Calculated properties

formula; space group; method; remark; formation energy [eV/atom]; expt.
CrK2O4; No. 62; GGA-PBEsol; -; -2.06; formation enthalpy = -1382.8 kJ/mol, or -2.0474 eV/atom (298 K)
C40 Si2V; No. 181; OFR2; -; -0.44; formation enthalpy = -30 kcal/mol (298 K)
NbMn2; P63/mmc; r2SCAN+D4; -; -0.06; formation enthalpy = -45.2 kJ/mol (at 298 K, by drop calorimetry)
half-Heusler NiSnZr; No. 216; MACE-MPA-0 (a learned potential that was trained on PBE), at its own relaxed structure and not DFT's; -; -0.68; -
LaAl; Cmcm; BEEF-vdW; -; -0.42; -
Ta2AlC MAX phase; P63/mmc; optB86b-vdW; -; -0.57; -
cristobalite-like BO4P; -; r2SCAN0; -; -2.56; -
B2 HfRu; -; HSE06+D3; -; -1.04; formation enthalpy = -0.9514 eV/atom (calorimetry)
HoAu2; I4/mmm; PBE0; -; -0.91; -
Ba2O18Te3V4; No. 15; vdW-DF-cx; -; -2.18; -
Li2ZnSnSe4; Pc; PBE0; -; -0.95; -
alpha-BLi3O3; -; HSE; -; -2.34; -
antifluorite Be2C; -; r2SCAN0; -; -0.32; formation enthalpy = -28 kcal/mol (cubic)
CdI2-type GeI2; -; SCAN; -; -0.31; formation enthalpy = -88.002 kJ/mol, or -0.30403 eV/atom (298 K)
CrO4Pb; No. 14; vdW-DF2; -; -2.00; formation enthalpy = -225.2 kcal/mol (single crystal, 298 K)
orthorhombic B2Os; -; PBE0; -; -0.28; -
B3 BeTe; -; r2SCAN0; -; -0.55; -
C15 Ir2Lu; -; HSE; -; -0.85; -
O7Re2; No. 19; r²SCAN; -; -1.64; formation enthalpy = -298.4 kcal/mol (298 K)
orthorhombic H2Sr; -; r2SCAN+D4; -; -0.71; formation enthalpy = -176.6 kJ/mol
BaIrO3; Pm-3m; revTPSS; -; -1.52; -
spinel CdCr2Se4; No. 227; r2SCANh; -; -0.91; -
scacchite (Cl2Mn); -; MS2; -; -1.32; formation enthalpy = -481.4 kJ/mol (298 K, quoted from the National Bureau of Standards tables)
orthorhombic O5V2; No. 59; revPBE; it relaxed far from the starting structure; -2.19; formation enthalpy = -373 kcal/mol (298 K)
orthorhombic EuF3; -; r2SCAN0; -; -4.16; formation enthalpy = -1619.2 kJ/mol (orthorhombic, 298 K)
FeB-type SiTh; -; r2SCANh; -; -0.77; formation enthalpy = -126 kJ/mol, or -0.653 eV/atom (298 K)
CuSe3Br; Pmna; r2SCAN+rVV10; -; -0.18; -
ferruccite (NaBF4); Cmcm; BLYP; -; -3.03; formation enthalpy = -1845 kJ/mol (298 K, Kubaschewski's thermochemical tables)
spinel N4Si3; -; HSE; -; -1.05; formation enthalpy = -776 kJ/mol (powder, oxide melt drop solution calorimetry)
V2CAs; P63/mmc; r²SCAN; -; -0.62; -
B33 HfPt; -; r2SCAN+rVV10; -; -1.21; formation enthalpy = -226 kJ/mol (experimental value quoted from Gachon et al.)
cubic Laves phase Al2Y; -; PBE0; -; -0.61; formation enthalpy = -160.4 kJ/mol (Calvet calorimetry)